Calculated properties

In experiments on unstrained ZnS (4H, P63mc), the band gap is 3.85 eV. At the HSE12 level, 4H-ZnS (ε_[112̄0] = +1%, uniaxial) shows a calculated bandgap energy of 3.75 eV. At the hybrid DFT (HSE06) level, YAuO₂ (yttrium gold oxide) (R3̄m, rhombohedral) shows a calculated bandgap energy of 3.67 eV. According to HSE12s, CuInGeS₄ (I4̄, tetragonal) has a calculated bandgap energy of 2.60 eV. According to r2SCAN+SOC, SrAg₂GaGe (strontium silver gallium germanide) (Imm2, orthorhombic) has a calculated bandgap energy of 0.00 eV. At the hybrid DFT (HSE06) level, NaSc2BiO6 (R3) (at 16 GPa) shows a calculated bandgap energy of 3.86 eV. According to hybrid DFT (HSE06), CaYSbS (R3m, rhombohedral) (remark: doubtful) has a calculated bandgap energy of 0.20 eV. In experiments on unstrained AuSn2 (Pbca), the band gap is 0 eV (a metal, no gap). At the DFT (r2SCAN) level, AuSn2 (R-3m) (+0.75% shear strain between [11-20] and [0001]) shows a calculated bandgap energy of 0.00 eV. According to HLE17, TiSiC2 (P-4m2) (at 5 GPa) has a calculated bandgap energy of 0.86 eV. According to hybrid DFT (HSE06), Ba₆Te₂S₃Se (C2, monoclinic) has a calculated bandgap energy of 2.53 eV. According to DFT-PBEsol, VAu₅ intermetallic (P2/m, monoclinic) has a calculated bandgap energy of 0.00 eV. Experimentally, Ga2AlN3 (alloy, P63mc) has a band gap of 4.09 eV (film, photoluminescence peak). According to hybrid DFT (HSE06), Ga₂AlN₃ (gallium aluminum nitride) (I4̄m2, tetragonal) ((110) biaxial strain, ε_∥ = -2.25%, ε_⊥ = 0) has a calculated bandgap energy of 4.08 eV. At the hybrid DFT (HSE06) level, BaSrPd₂Ge₆ (barium strontium palladium germanide) (Amm2, orthorhombic) shows a calculated bandgap energy of 0.00 eV. At the revTPSS level, SrPt₃Si₂ (strontium platinum silicide) (P6/mmm, hexagonal) shows a calculated bandgap energy of 0.00 eV. According to DFT-PBEsol, Zn5S2SeTe2 (R3m) (+1% uniaxial strain along [1-100]) has a calculated bandgap energy of 0.29 eV. According to hybrid DFT (HSE06), SnCGeSi₅ (Pmm2, orthorhombic) (+6.75% shear deformation between [001] and [010]) has a calculated bandgap energy of 0.00 eV. At the DFT (LDA) level, PdCdF6 (R-3) shows a calculated bandgap energy of 1.88 eV. Experimentally, LaGaO3 (orthorhombic perovskite, Pnma) has a band gap of 4.4 eV. At the DFT-PBEsol level, rhombohedral LaGaO3 (R-3c) shows a calculated bandgap energy of 3.69 eV. According to GW (G₀W₀@r2SCAN), AgHfNbO₅ (silver hafnium niobium oxide) (C2/c, monoclinic) (in the AgHfVO₅ lattice) has a calculated bandgap energy of 3.73 eV. At the hybrid DFT (HSE06) level, SnPbGe₇Si (Cm, monoclinic) shows a calculated bandgap energy of 0.00 eV. At the hybrid DFT (HSE06) level, Au₁₀ZnAg intermetallic (C2/m, monoclinic) shows a calculated bandgap energy of 0.00 eV. At the DFT (LDA) level, Ni₅AlAs (nickel aluminum arsenide) (P4/mmm, tetragonal) shows a calculated bandgap energy of 0.00 eV. According to PBE0, Cd₆ZnS₂Se₅ (R3m, rhombohedral) has a calculated bandgap energy of 2.22 eV. At the r2SCAN+D3(BJ)-ATM level, ZnN6 (P21/c) shows a calculated bandgap energy of 3.87 eV. According to DFT (LDA), CaZrP2O8 (C2/m) has a calculated bandgap energy of 3.67 eV. At the DFT-PBEsol level, GaAl2As3 (C222) (on the lattice of GaAl2P3) shows a calculated bandgap energy of 1.13 eV. When In2Te3 (F-43m) is measured, the band gap is 1.2 eV. According to DFT (r2SCAN), In₂Te₃ (indium telluride) (R3̄c, rhombohedral) has a calculated bandgap energy of 0.00 eV. At the DD-RSH-CAM level, Na₂SnTeO₆ (R3, rhombohedral) (ε_[0001] = -1%, uniaxial) shows a calculated bandgap energy of 6.56 eV. When unstrained CdS (greenockite, P63mc) is measured, the band gap is 2.4 eV. At the DFT (LDA) level, CdS (cadmium sulfide) (R3m, rhombohedral) ((0001) in-plane biaxial strain of +0.75%) shows a calculated bandgap energy of 1.20 eV. At the hybrid DFT (HSE06) level, In₂Al₃PAs₄ (I4̄m2, tetragonal) (pressurized to 8 GPa) shows a calculated bandgap energy of 1.89 eV. At the HSE03 level, ZrHfNbN3 (P3m1) (-2.25% biaxial strain in the (0001) plane) shows a calculated bandgap energy of 0.00 eV. At the r2SCANh level, Hf3Se2S3Te (P1) shows a calculated bandgap energy of 1.30 eV. According to hybrid DFT (HSE06), Pd4Au3Al (I4/mmm) has a calculated bandgap energy of 0.00 eV.